DFT results

formula & space group & system & theory & remark & mean atomic volume [Å³ per atom] & expt. \\
\hline
B2 VMn & - & under biaxial strain of -3% in the (001) plane & PET-OMat-S (machine-learned potential) & - & 11.3 & unstrained VMn (Pm-3m): volume 12.19 Å³/atom (diffraction) \\
tetragonal SiC & I-4m2, no. 119 & under biaxial strain of +2% in the (001) plane & PBEsol & - & 10.8 & unstrained SiC (R3m): volume 10.33 Å³/atom (diffraction) \\
Au2In2SnSb & Pmm2 & - & r²SCAN & - & 24.8 & - \\
tetragonal ordered Zr0.5Ti0.5N & P4/mmm, no. 123 & - & r²SCAN & - & 11.0 & - \\
tetragonal CdSnO2 & P4/nmm, no. 129 & - & PBE+D3(BJ) & - & 16.2 & - \\
GeSi7 & P-43m & -2% uniaxial strain along [111] & GFN1-xTB (tight binding) & - & 22.0 & - \\
CrPbO4 & Cmmm & -1% biaxial strain in the (001) plane & SevenNet-l3i5 (machine-learned potential) & - & 12.0 & unstrained CrPbO4 (P21/c): volume 14.62 Å³/atom (diffraction) \\
monoclinic ordered PbHgSe0.5Te1.5 & Pm, no. 6 & - & PBEsol & - & 33.0 & - \\
rock-salt GeSe & Fm-3m, no. 225 & - & RPBE & - & 24.2 & GeSe (Pnma): volume 22.57 Å³/atom (diffraction) \\
rhombohedral ordered MnPS1.5Se1.5 & R3, no. 146 & under biaxial strain of +0.5% in the (0001) plane & r2SCAN+rVV10 & - & 22.0 & - \\
rhombohedral Ga7NSb6 & R3m, no. 160 & - & PET-OMat-S (machine-learned potential) & - & 27.5 & - \\
orthorhombic ordered Ga0.25In0.75Sb & Amm2, no. 38 & +2.4% [010] uniaxial strain & r²SCAN & - & 34.0 & - \\
Sr2TiRuO6 & I4/m & - & MACE-MPA-0 (machine-learned potential) & - & 12.5 & - \\
B2 CoGa & Pm-3m & - & PBE & - & 12.0 & volume 11.92 Å³/atom (diffraction) \\
orthorhombic ordered Ge0.5Si0.5O2 & C222_1, no. 20 & under biaxial strain of -0.5% in the (010) plane & LDA & - & 13.1 & - \\
orthorhombic InSb & Pmmn, no. 59 & -0.75% [100] uniaxial strain & PET-OMAD-S (machine-learned potential) & - & 26.6 & unstrained InSb (F-43m): volume 33.98 Å³/atom (diffraction) \\
TiO2(B) & C2/m, no. 12 & under 6 GPa & PET-OMat-S (machine-learned potential) & - & 11.8 & TiO2 (P42/mnm) at ambient pressure: volume 10.40 Å³/atom (diffraction) \\
monoclinic ordered Si0.5Ge0.5 & Pm, no. 6 & -2% [001] uniaxial strain & Tersoff (force field) & - & 21.0 & - \\
TlInSeTe & Ima2 & - & PBEsol & - & 29.2 & - \\
rhombohedral ordered Ge0.25Si0.75O2 & R3m, no. 160 & - & rigid-ion Morse (force field) & - & 17.9 & - \\
hexagonal YGaSn & P-62m, no. 189 & - & PBEsol & - & 22.5 & - \\
tetragonal ordered Ba0.5Sr0.5ZrO3 & P4/mmm, no. 123 & - & MACE-MPA-0 (machine-learned potential) & - & 15.1 & - \\
tetragonal CuSe & P4/nmm, no. 129 & - & rev-vdW-DF2 & - & 18.9 & CuSe (P63/mmc): volume 19.31 Å³/atom (diffraction) \\
InGa3Sb4 & Pm & - & PBE & - & 31.6 & - \\
CsBiF6 & R-3 & -0.5% biaxial strain in the (0001) plane & PET-OMat-S (machine-learned potential) & - & 20.9 & unstrained CsBiF6 (R-3): volume 18.78 Å³/atom (diffraction) \\
MnCo3 & P4/mmm & - & PBEsol & - & 11.0 & - \\
monoclinic Tl2BiSbTe4 & C2/m, no. 12 & - & PBEsol & - & 33.1 & - \\
tetragonal PdNi3Al4 & P4/mmm, no. 123 & - & optB88-vdW & - & 12.9 & - \\
orthorhombic Ti3NbSi4 & Pmmm, no. 47 & - & PET-OMAD-S (machine-learned potential) & - & 14.5 & - \\
SnWO5 & Pmc21 & - & PET-OMat-S (machine-learned potential) & doubtful & 13.8 & - \\
tetragonal ordered MgTi0.5Zr0.5O3 & P4/mcc, no. 124 & - & PBEsol & - & 11.3 & - \\
huntite-type GdGa3B4O12 & - & - & PBE+U & - & 10.0 & - \\